Simulation summary

1. SnSi8C in R3m, -0.8% uniaxial strain along [11-20]: HSE06 atomic volume 19.3 Å³ per atom
2. CePt2Zn3 in P6/mmm, -3% biaxial strain in the (0001) plane, other dimensions held: PBEsol strain-induced change in total energy 29.12 meV atom⁻¹, direction-averaged in-plane stress σ_ip (positive for tension) -9.884 GPa
3. Ti2Ag3 in Cmcm: r2SCAN heat of formation 0.02 eV per atom
4. rhombohedral SnAu₂Sb₂ in R3̄m, no. 166: HSE06 electronic DOS in a window of about ±0.2 eV centered on the Fermi energy 0.418 states/eV per atom
5. rhombohedral Cu₃Pt₄ in R3, no. 146: PBEsol electronic DOS in a window of about ±0.2 eV centered on the Fermi energy 0.800 states/eV per atom
6. tetragonal TcBa₂Se₄ in I4/mmm, no. 139, biaxially strained by -1.2% in the (100) plane: PET-OMAD-S (machine-learned potential) strain-induced change in total energy 2.084 meV atom⁻¹, direction-averaged in-plane stress σ_ip (positive for tension) -1.097 GPa
7. hexagonal PtFe₉ in P6̄m2, no. 187, lattice parameters set to Ru₉Pt values: PBEsol electronic DOS in a window of about ±0.2 eV centered on the Fermi energy 1.448 states/eV per atom, spin polarisation near the Fermi level -74.88 %, largest local spin magnetic moment μ_spin 2.744 μB
8. rhombohedral Mg₃Be₂Se₂Te₃ in R3m, no. 160, biaxially strained by +2% in the (0001) plane: HSE06 atomic volume 27.0 Å³ per atom
9. cubic Pb₃Y in Pm3̄m, no. 221, lattice parameters set to CaPb₃ values: r2SCAN avg. NN distance r_NN 3.480 Å, average nearest-neighbor distance at the 12-coordinate Y site 3.480 Å
10. rhombohedral ZnSnPb₂Te₄ in R3̄m, no. 166: HSE06 electronic DOS in a window of about ±0.2 eV centered on the Fermi energy 0.019 states/eV per atom
11. trigonal Cu₂Pd₃Mg in P3̄m1, no. 164, biaxially strained by +4.5% in the (101̄0) plane: LDA (remark: doubtful: the k-mesh, or the interpolation on it, may be too coarse) electronic DOS in a window of about ±0.2 eV centered on the Fermi energy 0.231 states/eV per atom
12. tetragonal In₅CuCo₄ in P4/mmm, no. 123: optB86b-vdW (remark: doubtful: it includes the strain energy of another functional's geometry) heat of formation 0.12 eV per atom
13. Heusler FeCo2Ge in Fm-3m: r2SCAN magnetic moment per atom 1.50 μB per atom; vs experiment: saturation moment per atom = 1.39 μB (at 4.2 or 5 K)
14. triclinic ordered Ba₀.₅Sr₀.₅Ga₂O₄ in P1, no. 1, lattice parameters set to BaSrAl₄O₈ values: HSE06 calculated E_g 4.97 eV
15. monoclinic Ta₂ZnO₆ in C2, no. 5, biaxially strained by +2.4% in the (001) plane: mBEEF calculated E_g 4.01 eV; vs experiment: unstrained Ta2ZnO6 (Pbcn): band gap = 4.36 eV
16. tetragonal USbTe in I4/mmm, no. 139: LDA electronic DOS in a window of about ±0.2 eV centered on the Fermi energy 2.696 states/eV per atom, spin polarisation near the Fermi level 87.52 %, largest local spin magnetic moment μ_spin 2.159 μB; vs experiment: USbTe (tetragonal P4/nmm): ordered moment = 1.93 μB (single crystal, for U, magnetization)